First-principles data

GGA-PBEsol gives ordered Ba₀.₅Sr₀.₅AuP (space group Imm2) an atomic volume of 23.7 Å3/atom.

r2SCAN meta-GGA predicts that Au₃NbTe₄ (space group P4̄3m) (-3% biaxial strain in the (110) plane) has a strain energy Es of 10.93 meV atom⁻¹ and a mean in-plane stress (negative in compression) of -1.950 GPa.

GGA-PBEsol gives Ge₂BiSbS₅ (space group Cm) (on the lattice of Ge2BiSbSe5) a lowest q = 0 optical phonon frequency ν_opt (minus sign if imaginary) of -97.98 1/cm.

GGA-PBEsol gives ordered Ga₀.₂Al₀.₈As₀.₈Sb₀.₂ (space group I4̄m2) a me* of 0.11 m0.

LDA (VWN) predicts that calcium ferrate(IV) (space group Pm3̄m) (on the lattice of BaFeO3) has an electronic density of states near the Fermi level (within about 0.2 eV) of 0.246 states/eV per atom, a spin polarization ratio near the Fermi energy of -25.43 % and a largest atomic spin magnetic moment of 2.870 Bohr magnetons. In experiments on CaFeO3 (Pnma), the ordered moment is 3.5 μB (for Fe, the larger of two Fe moments, in a spiral model, at 15 K, by neutron diffraction, on a powder).

optPBE-vdW gives Pt10CuNi (space group Imm2) a net spin moment of 0.00 Bohr magnetons per atom.

HSE06 hybrid DFT gives SrGeBr (space group R3̄m) a calculated energy band gap of 0.21 eV.

SevenNet-0 (machine-learned potential) gives Ta2CO (space group P4/mmm) (remark: doubtful: the cell and its end members may not have kept one structure) an energy of mixing ΔE_mix (reference states: TaC and TaO, both in space group Fm3̄m) of -75.16 meV atom⁻¹.

GGA-PBEsol gives Sr₅MgS₆ (space group C2/m) (-1.2% uniaxial strain along [010]) a calculated energy band gap of 2.32 eV.

r²SCAN+rVV10 predicts that Mn₃HgTe₄ (space group P1) (-1.5% uniaxial strain along [010]) has a net spin moment of 0.00 Bohr magnetons per atom.

rev-vdW-DF2 predicts that RbCdAsBr₃Cl₃ (space group P1) (on the lattice of RbCdSbBr3Cl3) has a calculated energy band gap of 3.22 eV.

LC-ωPBE predicts that Al3PSb2 (space group P3m1) (+1.6% uniaxial strain along [0001], other dimensions held) has a calculated Eg (direct) of 5.406 eV.

B1WC predicts that TiRhAs (space group F4̄3m) (+2% uniaxial strain along [111], other dimensions held) has a calculated Eg (direct) of 2.450 eV.

TM predicts that zirconium(IV) carbide (space group P6/mmm) has a calculated energy band gap of 0.00 eV.

PBEsol+D3(BJ) gives SC16 gallium monoarsenide (space group Pa3̄) (+2.25% biaxial strain in the (111) plane) a strain energy Es of 9.231 meV atom⁻¹ and a mean in-plane stress (negative in compression) of 3.176 GPa.

optB86b-vdW predicts that Ta₂WC₂Si (space group I4mm) has an electronic density of states near the Fermi level (within about 0.2 eV) of 0.433 states/eV per atom.